Calculated properties

HSE06 predicts that BaSr₂Ag₃O₆ in C2/m, no. 12 has a density of states N(E) averaged over approximately E_F ± 0.4 eV of 0.130 states/eV per atom, a G_H of 49.41 GPa, a Hill-averaged Young's modulus of 126.8 GPa, an energy of mixing ΔE_mix (reference states: SrAgO₂ and BaAgO₂, both in space group P4/mmm) of 6.702 meV per atom, a polycrystalline Poisson's ratio ν (Hill average) of 0.283 and an aggregate compressional wave velocity V_P of 4.995 km s⁻¹.
WC gives Pt_Co in TiCoNiZn in F-43m, no. 216 (substitution level 1/8) a density of states N(E) averaged over approximately E_F ± 0.4 eV of 0.771 states/eV per atom.
When Cu2GeS3 (Cc) is measured, the band gap is 1.65 eV (powder, 295 K, quantum-efficiency edge). GLLB-SC predicts that Cu₂GeS₃ (copper germanium sulfide) in Fdd2, no. 43 has a calculated direct band gap of 0.805 eV.
PBEsol predicts that the (110) surface of Al2PSb in I-42d (6.2 Å film) has a surface formation energy of 0.82 J/m^2.